DFT results

* L12 ScPt<sub>3</sub> (space group Pm-3m, no. 221): r2SCAN states at the Fermi level 0.73 per eV per atom
* Fe3 Ti5 (space group P4/mmm, no. 123): r2SCAN interband ε2 (0.5 eV) 53, interband ε2 (0.75 eV) 32, interband ε2 (1 eV) 28, interband ε2 (1.25 eV) 29, interband ε2 (1.5 eV) 27, interband ε2 (2 eV) 35
* Al2 Ge2 In1 Rh1 Sc3 (space group Amm2, no. 38): r2SCAN interband ε2 (3 eV) 17, interband ε2 (5 eV) 9.7
* B2 Mo2 Os1 (space group Pnnm, no. 58): r2SCAN states at the Fermi level 0.56 per eV per atom
* ordered Ga<sub>0.25</sub>Al<sub>0.75</sub>As (space group P-43m, no. 215): r2SCAN electrons per atom (filled shells, As 4p) 3.8, band centre from the valence band top (filled shells, As 4p) -2.60 eV
* PdPt2Cu (space group P4/mmm): r2SCAN magnetisation 0.095 T, spin polarisation at Fermi level -20 %
* Pd1 Pt2 Te6 (space group P-31m, no. 162): r2SCAN+rVV10 shear modulus 33.2 GPa, Young's modulus 83.8 GPa, Poisson ratio 0.26, density 9.38 g/cm³, hydrostatic bulk modulus 50.9 GPa, universal anisotropy index 1.8
* Ba1 In1 Pd2 Si1 (space group P4/nmm, no. 129): r2SCAN mean Bader charge (Ba) 1.27 e, mean Bader charge (Pd) -0.82 e, mean Bader charge (In) 0.16 e, mean Bader charge (Si) 0.21 e
* Zr2Au (space group C2/m): r2SCAN interband ε2 (0.5 eV) 62, interband ε2 (0.75 eV) 50, interband ε2 (1 eV) 38, interband ε2 (1.25 eV) 36, interband ε2 (1.5 eV) 31, interband ε2 (2 eV) 25
* Al2 Pd7 Sn1 (space group I4/mmm, no. 139): r2SCAN nearest neighbours (Pd–Al) 2.49 Å, nearest neighbours (Pd–Pd) 2.82 Å, nearest neighbours (Pd–Sn) 2.82 Å
* Cr1 Pd12 Sc3 (space group P4/mmm, no. 123): r2SCAN log moment slope with log volume 0.55, hydrostatic bulk modulus 160 GPa
* Au1 Cd1 La1 (space group P-62m, no. 189): r2SCAN interband ε2 (3 eV) 8.3, interband ε2 (5 eV) 7.4
* Au1 La1 Ni1 Sn2 (space group P4/nmm, no. 129): r2SCAN shear modulus 35.8 GPa, Young's modulus 95.5 GPa, Poisson ratio 0.34, density 9.55 g/cm³, hydrostatic bulk modulus 96.9 GPa, universal anisotropy index 0.27
* ScZnGaAl (space group Pmmm): r2SCAN electrons per atom (filled shells, Ga 4p) 2.6, band centre from the Fermi level (filled shells, Ga 4p) -3.19 eV, electrons per atom (filled shells, Al 3p) 2.4, band centre from the Fermi level (filled shells, Al 3p) -3.44 eV
* Pd3 Sn1 Sr4 (space group Pmm2, no. 25): r2SCAN (remark: metallic, and in good metals electrons carry most of the heat) bulk over shear modulus 2.54, longitudinal sound speed 3.19 km/s, transverse sound speed 1.62 km/s, mean sound speed 1.81 km/s, Debye temperature 175 K, minimum lattice thermal conductivity 0.37 W/(m K)
* Au1 Rb3 Se2 (space group R-3c, no. 167): r2SCAN+rVV10 shifted to the HSE06 gap refractive index at long wavelengths 1.95, electronic permittivity 3.82, refractive index at 589 nm 2.05, birefringence at long wavelengths 0.329, birefringence at 589 nm 0.402, Abbe number 13
* As1 O1 Sm1 Zn1 (space group P4/nmm, no. 129): r2SCAN electron density of states mass 0.33 m_e, effective density of conduction states at 300 K 4.8e+18 per cm³, distance to the next conduction band 0.16 eV, hole mass 0.42 m_e, hole density of states mass 2.2 m_e, effective density of valence states at 300 K 8.1e+19 per cm³
* Ca1 Ge2 Ni2 (space group I4/mmm, no. 139): r2SCAN colour CIELAB (L*) 68, colour CIELAB (a*) 5, colour CIELAB (b*) -3, colour CIELAB (C*) 6
* Co2 Nb1 O9 Sr3 (space group C2, no. 5): HSE06 sizes of the largest moments within atomic spheres (Co) 2.73 μB, sizes of the largest moments within atomic spheres (O) 0.22 μB
* Mn3 Rh1 Sc2 Si4 (space group P-4m2, no. 115): r2SCAN mean Bader charge (Sc) 1.61 e, mean Bader charge (Mn) 0.22 e, mean Bader charge (Rh) -1.22 e, mean Bader charge (Si) -0.66 e
* Na2 Se4 Tb1 Y1 (space group P2/m, no. 10): r2SCAN+rVV10 electron density of states mass 1.3 m_e, effective density of conduction states at 300 K 3.6e+19 per cm³, distance to the next conduction band 0.00 eV, hole mass 0.78 m_e, hole density of states mass 1.5 m_e, effective density of valence states at 300 K 4.7e+19 per cm³
* C6H8O6 (space group P21): r2SCAN+rVV10 electron mass (along b) 2.7 m_e, electron mass (at 7° from the normal to the ab plane) 6.8 m_e, electron mass (at 7° from a) 9.4 m_e
* Sn4 Zn1 (space group I4/mmm, no. 139): r2SCAN bulk modulus 52 GPa
* Cd2 Eu5 F1 Sb5 (space group Cmcm, no. 63): r2SCAN+rVV10 calculated band gap 0.00 eV
* marcasite FeTe2 (space group Pnnm): r2SCAN volume 21.2 Å³/atom [observed: volume = 21.44 Å³/atom (diffraction)]
* Ba1 Sn1 (space group Cmcm, no. 63): r2SCAN states at the Fermi level 0.25 per eV per atom
* Cd1 Co1 Ho4 (space group F-43m, no. 216): r2SCAN plasma frequency 1.77 eV, rms Fermi velocity 1.96 ×10⁵ m/s, resistivity times mean free path 33.0 ×10⁻¹⁶ Ω m²
* I4 Rb2 Se1 (space group I4/mmm, no. 139): r2SCAN+rVV10 mean Bader basin volume (Rb) 29.3 Å³, mean Bader basin volume (Se) 30.7 Å³, mean Bader basin volume (I) 51.1 Å³
* As1 La5 Ni2 (space group I4/mcm, no. 140): r2SCAN states at the Fermi level 0.99 per eV per atom
* Co3 Mo1 Ni4 (space group I4/mmm, no. 139): r2SCAN bulk modulus 223 GPa
* Mn1 Ru1 Zn2 (space group I4/mmm, no. 139): r2SCAN magnetic moment 1.14 μB/atom
* In4 La1 Pt1 (space group Cmcm, no. 63): r2SCAN formation energy -0.70 eV/atom